Simulation summary

compound  space group  system  theory  volume [Å³/atom]  lab value
Zr2AgZn  Pmm2  -  PET-MAD-S 1.6 (machine-learned potential)  19.4  -
ScInY2N4  C2/m  -  r2SCAN  13.4  -
SnCd4S2Te3  R3m  -  LDA  30.5  -
Pd6Ag2B  Fm-3m  -  optB86b-vdW  14.7  -
AlSbO4  I-4  -  PBEsol  19.1  -
Cs2Cu2TeSe  Pm  -  LDA  36.2  -
TiO3  Cmcm  -  rVV10  10.6  -
Li2Te  P4/nmm  -  LDA  20.0  Li2Te (Fm-3m): volume 22.93 Å³/atom (diffraction)
PtTiTe3S  P3m1  -  HSE06+D3(BJ)  23.0  -
AuAl  P4/nmm  -  PET-OMAD-S (machine-learned potential)  16.4  -
ordered Hf0.5Ti1.5Ge  I4mm  -  r2SCAN+D3(BJ)-ATM  16.7  -
Ca2Mg4TeS5  C2/m  -  GAM  21.6  -
alpha-PbO2-type SnO2  Pbcn  +2.4% biaxial strain in the (001) plane  r2SCAN  12.2  unstrained SnO2 (P42/mnm): volume 11.91 Å³/atom (diffraction)
Ti4C3  C2/m  -  GFN1-xTB (tight binding)  11.2  -
ordered In2S2.5Te0.5  C2/m  -  MACE-MPA-0 (machine-learned potential)  25.5  -
CaZnPN  P4/nmm  -  MACE-MPA-0 (machine-learned potential)  15.4  -
ordered Sc0.75Al0.25N  I4/mmm  under biaxial strain of +1% in the (001) plane  SevenNet-l3i5 (machine-learned potential)  11.0  -
ZrRh  Pnma  -  HSE12s  17.8  volume 19.66 Å³/atom (diffraction)
SrMgAl4  P6/mmm  -2% [11-20] uniaxial strain  PET-MAD-S 1.6 (machine-learned potential)  22.2  -
ZrSi2C3  Imm2  under biaxial strain of -2.4% in the (100) plane  PBEsol  11.6  -
Ba3Ti2S6  I4/mmm  under biaxial strain of +1% in the (001) plane  MACE-MPA-0 (machine-learned potential)  26.4  -
ScAlO3  R-3  -  r2SCAN  10.1  ScAlO3 (Pnma): volume 9.30 Å³/atom (293 K, diffraction)
CaYZn2Ga4  Amm2  -  PET-OMat-S (machine-learned potential)  19.5  -
D1a WNi4  -  +2% [100] uniaxial strain  PBEsol  11.3  unstrained WNi4 (I4/m): volume 11.67 Å³/atom (diffraction)